Pd2CuSn (space group P4/mmm), Pb substituting for Sn, 12.5% Pb by TM -> DOS within ~0.4 eV of EF 0.407 states/eV per atom
MnCoZn2 (100) surface (space group I4/mmm, no. 139), d_slab = 3.6 Å by SOGGA -> DOS within ~0.2 eV of EF 0.799 states/eV per atom, spin polarization P close to the Fermi level -28.12 %, maximum atom-resolved spin moment 3.680 Bohr magnetons
Ca2PBr (space group R-3m, no. 166) by DFT-r2SCAN -> volume 27.2 Å³ per atom
Ti4CO5 (space group P-1, no. 2), neutral vacancy on the O sublattice (site 1 of 3), 30-atom supercell by DFT-r2SCAN -> DOS within ~0.4 eV of EF 0.361 states/eV per atom
KV2Br5Cl (space group Cm, no. 8) by SevenNet-0 (machine-learned potential) -> volume 31.8 Å³ per atom
MgZn3O4 (space group Cmmm), neutral O vacancy (next to 1 Mg and 5 Zn), 32-atom cell by DD-RSH-CAM -> calculated maximum gap around the Fermi energy 2.964 eV, calculated energy gap between occupied and unoccupied states 2.964 eV [experiment: MgZn3O4 (alloy, P63mc): band gap = 3.83 eV (film, optical absorption)]
Na2PtSe2 (100) surface (space group Cmc2_1, no. 36), d_slab = 3.7 Å by DFT-r2SCAN -> valence band maximum below the vacuum level 4.24 eV
V2Sn2S5Se3 (space group Pm, no. 6), As at the Se position (site 2 of 3), substitution level 1/6 by vdW-DF2 -> cell spin magnetic moment 4.126 Bohr magnetons, maximum atom-resolved spin moment 1.214 Bohr magnetons